Computed values

| Crystal | Space group | System | expt. | Theory | Remark | Calculated band gap [eV] |
|---|---|---|---|---|---|---|
| Cd2Hg2ZnSe5 | R3m | - | - | HSE06 | - | 0.62 |
| Cu2MnSnSSe3 | #8 | - | - | LDA | - | 0.00 |
| Ti4C2GeZn | #187 | fixed Ti4C2GeSn cell | - | SCAN | - | 0.00 |
| MoTe2 | #187 | (0001) in-plane biaxial strain of +2% | unstrained MoTe2 (2H, P63/mmc): band gap 1.0 eV (indirect, bulk) | rev-vdW-DF2 | - | 0.88 |
| K2PdS2 | #71 | - | - | optB86b-vdW | - | 1.04 |
| CdNiC2O6 | R-3 | -1% biaxial strain in the (0001) plane | - | HSE06 | - | 5.10 |
| VMo2S4 | #12 | - | - | PBEsol | not the ground state | 0.00 |
| ordered Mg0.5Cd0.5S0.25Te0.75 | #8 | - | - | r²SCAN | - | 1.74 |
| NbMo3Ru4 | P-6m2 | - | - | OFR2 | - | 0.00 |
| ordered Pd4Te0.5S0.5 | #81 | - | - | HSE06 | - | 0.00 |
| Cd2Ge | #225 | - | - | HSE06 | - | 0.00 |
| ordered In0.5Ga0.25Al0.25As | #160 | - | - | vdW-DF3-opt2 | - | 0.00 |
| ZrW2O8 | P-3m1 | - | ZrW2O8 (P213): band gap 4.0 eV | HSE06+D3 | - | 5.04 |
| BaMg2H6 | P4/mmm | - | - | PBEsol | - | 2.33 |
| Rb3ClI2 | #71 | - | - | rev-vdW-DF2 | - | 3.62 |
| Zn2AsBr | #122 | - | - | PBEsol | - | 1.10 |